Computed values

Formula & Symmetry & System & Functional & Remark & Result & observed \\
\hline
tetragonal Cu2 Pd1 Ti2 & #129 & (111) facet & r2SCAN & - & surface energy per unit area 1.95 J m⁻² & - \\
orthorhombic Cu1 Fe2 Sn2 & #51 & - & r2SCAN & - & calculated bandgap 0.00 eV & - \\
orthorhombic Ni5 P2 Th1 & #71 & - & r2SCAN & - & mean atomic volume 13.3 A^3/atom & - \\
trigonal As2 O6 Sr1 & #162 & - & r2SCAN & - & magnetization M 0.00 μB per atom & - \\
tetragonal Ag8 Rh1 & #139 & - & r2SCAN & - & mass density 10.59 g/cc; energy above the convex hull of competing phases 76 meV/atom; cohesion energy 3.08 eV per atom; electronic density of states at the Fermi level N(EF) 0.35 per eV per atom & - \\
Hg3MnS4 & R3m & - & HSE06 & - & calculated bandgap 0.93 eV & - \\
tetragonal Mn1 Se1 Te4 Zn4 & #82 & - & r2SCAN & the magnetic order is undecided & maximum local magnetic moment 4.37 Bohr magnetons; net magnetization 0.21 T; energy of the lowest non-ferromagnetic order relative to the ferromagnetic state -4 meV per magnetic atom & - \\
cubic perovskite sodium magnesium hydride & - & - & r2SCAN & - & E_f -0.28 eV per atom & NaMgH3 (Pnma): formation enthalpy -145 kJ/mol, or -0.301 eV per atom (from hydrogen's equilibrium pressures) \\
spinel CoCr2O4 & Fd-3m & - & r²SCAN+U & - & G 83 GPa; modulus of elasticity in tension 217 GPa & - \\
cubic Cr1 Cu6 O8 & #225 & - & HSE06 & - & calculated bandgap 1.98 eV & - \\
Cs2Li2GeO4 & P-1 & - & r2SCAN & - & E_f -1.98 eV per atom & - \\
InAl2N3 & Cmc21 & - & HSE06 & - & calculated bandgap 3.03 eV & - \\
akermanite dicalcium magnesium disilicate & - & - & r2SCAN & - & bulk modulus B 97 GPa & bulk modulus 93.5 GPa (powder, synchrotron X-ray diffraction) \\
monoclinic B1 K2 Li1 O3 & #5 & - & r2SCAN & - & mass density 2.53 g/cc; energy above the convex hull of competing phases -13 meV/atom; cohesion energy 4.80 eV per atom & density 2.42 g/cm³ (single crystal, directly measured density) \\
monoclinic Li3 O6 Sb1 Zn2 & #12 & - & r2SCAN & - & mean atomic volume 9.6 A^3/atom & - \\
PON9 & P21/c & - & DD-r²SCANH & - & calculated bandgap 7.81 eV & - \\
Pt4Si & P4/nmm & - & r2SCAN & - & E_f -0.48 eV per atom & - \\
AgZn2GaSe4 & I-42m & - & r²SCAN+rVV10 & - & E_f -0.66 eV per atom & - \\
triclinic Ti1 V5 & #2 & (101) facet & PBEsol & - & E_vac − EF 3.92 eV & - \\
Cd3MnTe4 & Pmm2 & - & HSE06 & - & calculated bandgap 1.93 eV & - \\
orthorhombic B1 F1 N2 Sr2 & #62 & - & diffusion Monte Carlo on cohesion (with LDA's fixed nodes, against r²SCAN+rVV10) & - & cohesive energy correction ΔE_coh from diffusion quantum Monte Carlo -0.22 eV per atom & - \\
trigonal Cl6 V1 Zr1 & #162 & - & r²SCAN+D4 & - & magnetization M 0.00 μB per atom & - \\
Rb3AsS4 & I-43m & (310) surface & r2SCAN & perhaps lowered by a distortion & surface energy per unit area 0.33 J m⁻² & - \\
cubic Pd1 Ti2 V1 & #225 & - & r2SCAN & - & bulk modulus B 137 GPa & - \\